Calculated properties

Within DFT-HSE06, ordered Cd0.8Zn0.2S (R3m, rhombohedral) is found to have an E_f of -0.80 eV/atom. Within MACE-MPA-0 (machine-learned potential), CoPSe (Pca21) is found to have a compression modulus of 148 GPa. A neutral missing tellurium atom (site 1 of 2) in Y4SiPTe2 (P2/m, monoclinic) (32-atom cell, from the pure elements) was studied in r²SCAN+SOC (remark: doubtful: it includes the strain energy of another functional's geometry), where its E_f equals 4.17 eV. HfTe3Se (Ama2, orthorhombic) was studied in DFT (LDA) (remark: doubtful: it includes the strain energy of another functional's geometry), where its energy of mixing ΔE_mix (reference states: HfTe4 and HfSe4, both in space group P4/mcc) equals 3.650 meV per atom. Hg2MnTcF12 (C2/m) was studied in rev-vdW-DF2 (remark: doubtful: the cell isn't fully relaxed), where its DOS near EF (about ±0.4 eV) equals 0.409 states/eV per atom, its spin polarisation near the Fermi level equals -24.92 %, its max. atomic spin moment ms equals 2.686 μB and its energy of mixing ΔE_mix (reference states: HgTcF6 and HgMnF6, both in space group C2/m) equals 3.653 meV per atom. A (11-20) film of Pt2Zn4AlSi (about 10 Å thick (on the ordered crystal's own axes), with Rh for the outermost Pt) was studied in DFT-PBEsol, where its DOS near EF (about ±0.2 eV) equals 0.350 states/eV per atom. Within DFT (LDA), VPt (P4/mmm, tetragonal) is found to have a volume of 13.5 Å³ per atom. Experiment gives it a volume of 14.08 Å³/atom (diffraction). A copper dopant on a zinc site in ordered Mg0.2Hg0.4Zn0.4Se (I-4m2, tetragonal) (1 in 10) was studied in vdW-DF (remark: doubtful: the moment doesn't fit the electron count, so bands are partly filled on this k-mesh), where its net magnetic moment of the simulation cell (spin only) equals 0.766 μB and its max. atomic spin moment ms equals 0.210 μB.